Computed values

- Sc2BiSbTe6 [Cm], two-dimensional crystal, 1 layer: LDA (remark: doubtful) ionization potential 5.48 eV
- Rh2Ga2Ge [P-3m1], silicon substituting for gallium, 1 in 12: r2SCAN density of states within about 0.4 eV of the Fermi level 0.434 states/eV per atom
- (100) Sc5SnBi4 surface [I4/m], 9.4 Å film: HISS computed band gap 0.00 eV
- ordered Hf0.5Ti0.5N [I41/amd]: PET-OMat-S (machine-learned potential) bulk modulus 257 GPa
- Mo4Cr3 [P6/mmm]: r2SCAN density of states within about 0.4 eV of the Fermi level 0.896 states/eV per atom
- Au3InSb2 [Cmcm]: PBEsol formation energy -0.12 eV per atom
- titanium [R-3m]: PET-OMat-S (machine-learned potential) volume 17.3 Å³ per atom [expt.: Ti (P63/mmc): volume = 17.64 Å³/atom (diffraction)]
- Sb6S2Te7 [C2/m]: PET-MAD-S 1.6+D3(BJ) (machine-learned potential) formation energy -0.16 eV per atom